Formula & Symmetry & Case & Method & Remark & Result & measured \\
\hline
indium monosulfide & - & 2D form & DFT (r2SCAN) & - & unit-cell parameter a 3.888 Å; geometric thickness (center to center of the outermost atoms) 5.131 Å & - \\
Y4Rh3Pt & P4/mmm & Al substituting for Pt, 1 in 4 & DFT (PBEsol) & - & substitutional energy 1.76 eV & - \\
americium oxybromide & - & Y incorporated on the Am sublattice ($\mathrm{Y_{Am}}$) in a sheet, 25% Y & HSE03 & - & net spin magnetic moment per cell 18 Bohr magnetons; largest atomic spin magnetic moment 5.357 Bohr magnetons & - \\
silica & P6$_{3}$22 & - & SevenNet-0 (machine-learned potential) & - & volume 16.3 Å³/atom & SiO2 (P3221): volume 12.58 Å³/atom (298 K, diffraction) \\
Li5NbO5 & C2/c & neutral Nb-on-Li antisite (site 1 of 3), 44-atom cell, from the pure elements & PET-OMat-S (machine-learned potential) & - & ΔE$_{f}$ 3.46 eV & - \\
BeCd$_{4}$Se$_{2}$S$_{3}$ & C2 & - & DFT (PBEsol) & - & formation energy -0.65 eV/atom & - \\
Sr$_{3}$InRhO$_{6}$ & R$\bar{3}$c & - & DD-PBE0 & - & calculated largest gap near E$_{F}$ 3.759 eV; calculated electronic gap between occupied and empty levels 3.759 eV & - \\
MgHg$_{2}$Se$_{3}$ & Cm & - & DFT (r2SCAN) & - & effective mass of electrons 0.04 m0 & - \\
LaNiO3 & R-3c & Ca substituting for Ni, 1 in 8 & DFT (r2SCAN) & - & electronic density of states near the Fermi level (within about 0.4 eV) 0.063 states/eV per atom; degree of spin polarisation around E$_{F}$ 70.96 %; net spin magnetic moment per cell 6 Bohr magnetons; largest atomic spin magnetic moment 1.390 Bohr magnetons & - \\
YAu$_{2}$Al$_{2}$ & I4/mmm & neutral Al vacancy defect ($\mathrm{Vac_{Al}}$), 25-atom cell, from the pure elements & SCAN+rVV10 & doubtful: it includes the strain energy of another functional's geometry & ΔE$_{f}$ 2.44 eV & - \\
Tl$_{3}$SeF & P2$_{1}$/m & (010)-oriented surface, 6.3 Å film & AM05 & - & VBM depth below vacuum 4.18 eV & - \\
Heusler MnCo$_{2}$Sn & - & - & WC & - & electronic density of states near the Fermi level (within about 0.4 eV) 0.428 states/eV per atom; degree of spin polarisation around E$_{F}$ 54.07 %; largest atomic spin magnetic moment 3.028 Bohr magnetons; magnetocrystalline anisotropy K per atom (K > 0 for an easy axis) 0.000 meV atom⁻¹; MAE density (easy axis if positive) 0.000 MJ/m³; orbital part of the moment on the most strongly magnetic element 0.031 Bohr magnetons & ordered moment 3.6 μB (L2_1, for Mn) \\